crystal & space group & method & average volume per atom [A^3/atom] & lab value \\
\hline
KOCN & #46 & DFT (r2SCAN) & 15.9 & - \\
Sn5Ca2Sb & #123 & DFT (r2SCAN) & 26.8 & - \\
Pb8InCs6 & #148 & r2SCAN+rVV10 & 47.2 & - \\
Nb5Sb4 & I4/m & DFT (r2SCAN) & 21.5 & volume = 21.02 Å³/atom (diffraction) \\
PdZr3N & #140 & r2SCAN+rVV10 & 17.1 & - \\
TiNaCs3O4 & #62 & DFT (r2SCAN) & 22.9 & - \\
Hf3Na4F15 & #148 & DFT (r2SCAN) & 11.9 & - \\
BaC4O4 & #140 & DFT (r2SCAN) & 14.0 & volume = 13.94 Å³/atom (diffraction) \\
Bi2Au3Cs3 & #166 & r2SCAN+rVV10 & 36.8 & - \\
Cs2Ge2Se5 & #15 & r2SCAN+rVV10 & 34.7 & - \\
InAgRb2F6 & #87 & hybrid DFT (HSE06) & 18.1 & - \\
Pd2Ti & #139 & DFT (r2SCAN) & 15.2 & - \\
OsTcTh2 & #225 & DFT (r2SCAN) & 22.7 & - \\
BeMg4Si10O25 & #9 & DFT (r2SCAN) & 13.5 & - \\
1T-NbTe2 & #164 & r2SCAN+rVV10 & 27.1 & NbTe2 (C2/m): volume = 26.20 Å³/atom (diffraction) \\
NiP8 & #82 & DFT (r2SCAN) & 17.5 & - \\
Ga2Rh3La & #191 & DFT (PBEsol) & 17.1 & - \\
K2PoF6 & P-31m & DFT (r2SCAN) & 19.4 & - \\
HgCuSCl & #51 & r2SCAN+D4 & 22.3 & HgCuSCl (Pbam): volume = 22.36 Å³/atom (diffraction) \\
ZrCuLiS3 & #11 & r2SCAN+rVV10 & 18.0 & - \\
TlF-I & #129 & r2SCAN+rVV10 & 21.4 & volume = 21.91 Å³/atom (diffraction) \\
As2Te2Se & R-3m & r2SCAN+D4 & 26.8 & - \\
RbAs & P3121 & DFT (r2SCAN) & 36.9 & RbAs (P212121): volume = 34.27 Å³/atom (diffraction) \\
TaSeS2 & #11 & vdW-DF3-opt2 & 19.8 & - \\
TlNbZrC & #186 & DFT (r2SCAN) & 17.2 & - \\
BeRu2Mg2B & #22 & DFT (r2SCAN) & 13.8 & - \\
RhMg2H2 & #139 & DFT (r2SCAN) & 11.1 & - \\
Zr2InLu3F20 & #1 & DFT (r2SCAN) & 17.4 & - \\
SnTi2 & #139 & DFT (r2SCAN) & 19.2 & SnTi2 (P63/mmc): volume = 17.81 Å³/atom (diffraction) \\
Ba2IrNbO6 & P4/mmm & DFT (r2SCAN) & 13.4 & - \\
Al2DySi2 & #164 & DFT (r2SCAN) & 19.9 & volume = 19.93 Å³/atom (diffraction) \\
NaCo2As2 & I4/mmm & DFT (r2SCAN) & 17.0 & - \\